Calculated properties

formula & symmetry & system & functional & remark & result & experiment \\
\hline
Li2CuPS4 & I-4 & - & DD-RSH-CAM & - & calculated band-gap energy 4.19 eV & - \\
rhombohedral IrRh & R$\bar{3}$m, No. 166 & - & DFT-HSE06 & doubtful: it includes the strain energy of another functional's geometry & formation energy from the elements -0.02 eV atom⁻¹ & - \\
SnCdSeTe & P63mc & - & DFT-HSE06 & - & calculated minimum direct energy gap 0.821 eV & - \\
Sc2B3N5 & Imm2 & - & vdW-DF-cx & doubtful: it includes the strain energy of another functional's geometry & formation energy from the elements -1.46 eV atom⁻¹ & - \\
cubic Ba$_{2}$CrSbO$_{6}$ & Fm$\bar{3}$m, No. 225 & - & DFT-PBEsol & without LO-TO splitting & top zone-centre optical mode 730 cm-1 & - \\
Mg3Sc3Au2 & P-62m & - & DFT-HSE06 & without LO-TO splitting & top zone-centre optical mode 269 cm-1 & - \\
orthorhombic GaAlAsSb & Pmm2, No. 25 & pressurized to 4.5 GPa & DFT-r2SCAN & - & longest As–X distance (X = first-shell neighbor) 2.455 Å; relative volume variation -6.020 % & - \\
cubic NbOsP & F$\bar{4}$3m, No. 216 & - & MACE-MPA-0 (machine-learned potential) & - & wavenumber of the lowest-lying optical phonon at the Brillouin zone centre (negative if imaginary) 192.3 cm-1 & - \\
trigonal TlCdInI$_{6}$ & P312, No. 149 & - & DFT (LDA) & doubtful: it relaxed to a cell whose proportions differ from the given one's by over 8% & formation energy from the elements -1.04 eV atom⁻¹ & - \\
TaNi & P4/nmm & - & MS-B86bl & - & formation energy from the elements -0.24 eV atom⁻¹ & - \\
β-Mg$_{2}$V$_{2}$O$_{7}$ & - & - & DFT-HSE06 & - & calculated band-gap energy 4.31 eV & - \\
rhombohedral SiSbSe$_{3}$ & R$\bar{3}$, No. 148 & - & optB88-vdW & - & average volume per atom 27.0 Å3/atom & - \\
orthorhombic NbTa$_{5}$ & Cmmm, No. 65 & - & DFT-PBEsol & - & DOS near E$_{F}$ (about ±0.4 eV) 1.340 states/eV per atom & - \\
tetragonal Co$_{2}$RhAl$_{3}$ & P4/mmm, No. 123 & - & DFT-PBEsol & - & average volume per atom 11.9 Å3/atom & - \\
trigonal Sc$_{3}$As$_{2}$S & P$\bar{3}$m1, No. 164 & - & SevenNet-l3i5 (machine-learned potential) & without LO-TO splitting & top zone-centre optical mode 254 cm-1 & - \\
MgZnHg4Se4Te2 & Cm & - & DFT-r2SCAN & - & average volume per atom 29.6 Å3/atom & - \\
monoclinic Mg$_{2}$V$_{2}$IBr$_{7}$ & Cm, No. 8 & - & HSE06+D3(BJ) & not the ground state & formation energy from the elements -1.71 eV atom⁻¹ & - \\
monoclinic HfTiO$_{4}$ & P2$_{1}$/m, No. 11 & - & MVS & - & calculated band-gap energy 3.27 eV & HfTiO4 (orthorhombic, Pbcn): optical gap 3.42 eV (film, annealed, indirect allowed transition, XPS Hf:Ti 0.38:0.62, optical absorption) \\
hexagonal LaAuSi & P6$_{3}$/mmc, No. 194 & - & DFT-r2SCAN & - & average volume per atom 23.4 Å3/atom & - \\
tetragonal HfZrSi$_{2}$O$_{8}$ & I$\bar{4}$, No. 82 & ε$_{biax}$ = +2.4% in the (001) plane & HSE06+BSE & - & exciton binding energy (lowest direct state) 0.930 eV; energy of the first bright exciton 5.088 eV; BSE refractive index at 589 nm 2.103 & - \\
cubic IrRhZnGa & F$\bar{4}$3m, No. 216 & (110)-plane biaxial strain: +3%, cell clamped out of plane & DFT-PBEsol & - & wavenumber of the lowest-lying optical phonon at the Brillouin zone centre (negative if imaginary) 131.0 cm-1 & - \\
marcasite FeS2 & Pnnm & - & DFT-r2SCAN & - & wavenumber of the lowest-lying optical phonon at the Brillouin zone centre (negative if imaginary) 211.7 cm-1; lattice thermal conductivity at room temperature, averaged over x, y and z 55.95 W m-1 K-1; mean phonon thermal conductivity κ$_{ph}$ at room temperature, excluding phonon-isotope scattering 60.78 W m-1 K-1 & FeS2 (Pa-3): thermal conductivity 48 W/(m K) (300 K, steady-state longitudinal heat flow) \\
AlBAs2 & P-4m2 & +0.75% biaxial strain in the (001) plane & PET-MAD-S 1.6 (machine-learned potential) & - & wavenumber of the lowest-lying optical phonon at the Brillouin zone centre (negative if imaginary) 92.02 cm-1 & - \\
InGaAl2P4 & Amm2 & +1% biaxial strain in the (001) plane & DFT (LDA) & - & calculated band-gap energy 1.21 eV & - \\